Formula	Space group	Case	Functional	Remark	Result	expt.
C40 chromium disilicide	-	-	HSE06	-	calculated widest gap near the Fermi level 1.235 eV; calculated gap between filled and empty levels 1.235 eV	band gap 0.4 eV (hexagonal C40, quoted from earlier experiments)
Sr2LuBiO6	P21/c	-	HSE06	doubtful	calculated widest gap near the Fermi level 3.594 eV	-
Cs4KLiFe2F12	R-3m, No. 166	lead substitutional on iron (Pb_Fe), 1/4 substitution	DSH	doubtful	calculated widest gap near the Fermi level 3.763 eV	-
Sc5GaN6	C2/m, No. 12	-	TASK	-	calculated widest gap near the Fermi level 1.325 eV; calculated gap between filled and empty levels 1.325 eV	-
Ba2ZrPdO6	Fm-3m, No. 225	tantalum substitutional on zirconium (Ta_Zr), 1/4 substitution	r²SCAN	doubtful	calculated widest gap near the Fermi level 0.668 eV	-
WSTe	Cm	neutral S vacancy (site 3 of 4), 24-atom cell	HSE06	-	calculated widest gap near the Fermi level 0.607 eV; calculated gap between filled and empty levels 0.607 eV	-
K2SrCr2O8	R-3m	neutral Cr vacancy, 26-atom cell	GGA-PBEsol	doubtful: the cell's symmetry or starting geometry may have kept it from a lower structure	calculated widest gap near the Fermi level 1.698 eV; calculated gap between filled and empty levels 1.698 eV	-
ScInAl2N4	P3m1, No. 156	-	GW (G₀W₀@r2SCAN)	-	calculated widest gap near the Fermi level 2.228 eV; calculated gap between filled and empty levels 2.228 eV	-
MgZn6Te7	R3m	neutral Zn vacancy (site 2 of 6), 42-atom cell	HSE06	-	calculated widest gap near the Fermi level 1.802 eV; calculated gap between filled and empty levels 0.000 eV	-
GaAlB2As4	Amm2, No. 38	-	r2SCAN+rVV10	-	calculated widest gap near the Fermi level 0.871 eV; calculated gap between filled and empty levels 0.871 eV	-
SrI4	P-1, No. 2	-	sX-LDA	-	calculated widest gap near the Fermi level 2.236 eV; calculated gap between filled and empty levels 2.236 eV	-
Cd2OS	Pnma, No. 62	-	DD-r2SCANH	-	calculated widest gap near the Fermi level 1.499 eV; calculated gap between filled and empty levels 1.499 eV	-
Mg3CdO4	Cmmm, No. 65	-	r²SCAN	-	calculated widest gap near the Fermi level 3.094 eV; calculated gap between filled and empty levels 3.094 eV	-
Ag3PSe4	Pmn21, No. 31	titanium substitutional on phosphorus (Ti_P), 1/4 substitution	HSE06	-	calculated widest gap near the Fermi level 1.482 eV; calculated gap between filled and empty levels 0.000 eV	-
ScVO4	P2/c	neutral V vacancy, 48-atom cell	HSE06	-	calculated widest gap near the Fermi level 2.127 eV; calculated gap between filled and empty levels 2.127 eV; net spin moment of the cell 5 μB; largest spin moment on one atom 1.349 μB	undoped ScVO4 (I41/amd): optical gap 3.49 eV (77 K, lowest band of the luminescence excitation spectrum)
Ca4Bi2O	I4/mmm	Se substituting for O, 1 in 5	HSE06	-	calculated widest gap near the Fermi level 1.477 eV; calculated gap between filled and empty levels 1.477 eV	-